| compound | space group | system | functional | remark | result | observed |
|---|---|---|---|---|---|---|
| AlMoTaTi | Cmm2 | - | DFT (PBEsol) | - | N(E) within ~0.4 eV of E_F 0.561 states/eV per atom; highest Gamma-point phonon wavenumber of the calculated cell 327.7 cm-1 | - |
| Hg2MgSe2Te | Cm | - | DFT (PBEsol) | - | incompressibility 45 GPa | - |
| ordered Hf0.5Ti0.5Nb4 | Cmmm | - | HSE06 hybrid DFT | - | average volume per atom 18.2 Å^3/atom | - |
| AgCu3Y2 | P4mm | - | DFT (PBEsol) | - | in-plane ρ_0 × λ (⊥ c) 12.97 10⁻¹⁶ Ω m²; product of resistivity and electron mean free path along the c direction 23.03 10⁻¹⁶ Ω m²; VRH Poisson's ratio 0.364; longitudinal sound speed in the polycrystalline material 4.176 km s⁻¹; polycrystalline shear wave velocity 1.933 km s⁻¹; elastic Debye temperature θ_D 247.9 K | - |
| 1T-HfTe2 | - | under 1.5 GPa pressure | rVV10 | without LO-TO splitting | top zone-centre optical mode 175 cm-1 | - |
| Ca2LaSi6 | P6/mmm | - | PET-OMat-S (machine-learned potential) | - | wavenumber of the lowest-lying optical phonon at the Brillouin zone centre (negative if imaginary) 28.24 cm-1 | - |
| Mn2NiPt9 | P-3m1 | +1.6% biaxial strain in the (0001) plane | AM05 | - | computed bandgap energy 0.00 eV | - |
| half-Heusler GeHfPt | F-43m | (111)-plane biaxial strain: +0.8% | r2SCAN meta-GGA | - | average volume per atom 19.4 Å^3/atom | - |
| Mo3Se7TaTe | P3m1 | under 4.5 GPa pressure | r2SCAN+rVV10 | - | average volume per atom 20.0 Å^3/atom | - |
| Nb11Ni | Immm | - | r2SCAN meta-GGA | - | volumetric mass density 8.602 g cm⁻³; ⟨d_NN⟩ 2.786 Å; cell parameter a 4.659 Å; cell parameter along the b axis 6.530 Å; unit cell dimension c 13.72 Å; average Ni-site bond length (8 nearest neighbors) 2.809 Å | - |
| LaRh2Pt3 | Cmmm | - | r2SCAN meta-GGA | - | N(E) within ~0.4 eV of E_F 0.733 states/eV per atom | - |
| Al3GaC2O2 | Fmm2 | +0.8% uniaxial strain along [010] | DFT (PBEsol) | doubtful | static dielectric constant 12.9 | - |
| Sc4La3BiO12 | P1 | +1% biaxial strain in the (001) plane | DFT (PBEsol) | - | energy relative to the unstrained structure 1.718 meV per atom; direction-averaged in-plane stress σ_ip (positive for tension) 2.108 GPa | - |
| P2ScY | P4/mmm | - | HSE06 hybrid DFT | doubtful: it includes the strain energy of another functional's geometry | energy of mixing ΔE_mix (reference states: ScP and YP, both in space group Fm-3m) 52.62 meV per atom | - |
| cuprite (Cu2O) | - | [110]–[001] shear strain: +4.5% | r2SCAN meta-GGA | - | wavenumber of the lowest-lying optical phonon at the Brillouin zone centre (negative if imaginary) 69.74 cm-1 | - |
| CNRuTi | R-3m | - | N12 | doubtful: it includes the strain energy of another functional's geometry | ΔH_f -0.16 eV atom⁻¹ | - |
| BeCd2O3 | Imm2 | -2.4% biaxial strain in (001), no Poisson relaxation | HSE06 hybrid DFT | - | wavenumber of the lowest-lying optical phonon at the Brillouin zone centre (negative if imaginary) 62.61 cm-1 | - |
| BiGaO3 | R-3 | - | rVV10 | doubtful: it relaxed to a cell whose proportions differ from the given one's by over 8% | elastic Debye temperature θ_D 287.4 K | - |
| Li2Ca4PNSe2 | I4/mmm | - | r2SCAN+D3(BJ)-ATM | doubtful: the cell and its end members may not have kept one structure | energy of mixing ΔE_mix (reference states: LiCa2NSe and LiCa2PSe, both in space group P4/mmm) -18.09 meV per atom | - |
| AuSbTe | C2/c | - | PET-OMat-S (machine-learned potential) | - | average volume per atom 27.5 Å^3/atom | - |
| BaN2Ta | R-3m | - | PET-OMat-S (machine-learned potential) | - | Voigt–Reuss–Hill shear modulus 102.8 GPa; E_Hill 254.1 GPa; C11 312.3 GPa; C12 92.31 GPa; C13 87.31 GPa; C33 288.4 GPa | - |
| Al3Fe4Si | P4/mmm | - | PBEsol+SOC | - | magnetic moment per atom 0.20 μB/atom | - |
| cubic Ba2CaO6W | - | - | PBEsol+D3(BJ) | - | average volume per atom 14.3 Å^3/atom | Ba2CaO6W (I4/m): volume 14.76 Å³/atom (diffraction) |
| Cl6CrCsNa | P312 | - | MVS | - | magnetic moment per atom 0.22 μB/atom | - |
| AuSbSr2 | Amm2 | - | DFT (PBEsol) | - | incompressibility 42 GPa | - |
| MgInAlTe4 | I-4 | - | r2SCAN meta-GGA | - | static dielectric constant 9.5 | - |
| SrCaMgS3 | C2/c | - | HSE06 hybrid DFT | - | volumetric mass density 3.018 g cm⁻³; ⟨d_NN⟩ 2.724 Å; cell parameter a 6.982 Å; cell parameter along the b axis 11.98 Å; unit cell dimension c 6.972 Å; β angle of the conventional unit cell 110.5 deg | - |
| Na6Al2AsP3 | Cm | - | DFT (PBEsol) | doubtful | directional harmonic mean hole mass ⟨1/m_h*⟩⁻¹ 1.523 m_0 | - |
| ordered Sc0.5In0.5N | Pmm2 | - | DFT (PBEsol) | - | static dielectric constant 45.9 | - |
| Ag2GeTe4Zn | I-42m | - | r2SCAN meta-GGA | without LO-TO splitting | top zone-centre optical mode 221 cm-1 | - |
| CuMgPdSc | F-43m | - | MACE-MPA-0 (machine-learned potential) | - | wavenumber of the lowest-lying optical phonon at the Brillouin zone centre (negative if imaginary) 86.97 cm-1 | - |
| CLu3 | Immm | - | PET-OMat-S (machine-learned potential) | - | incompressibility 61 GPa | - |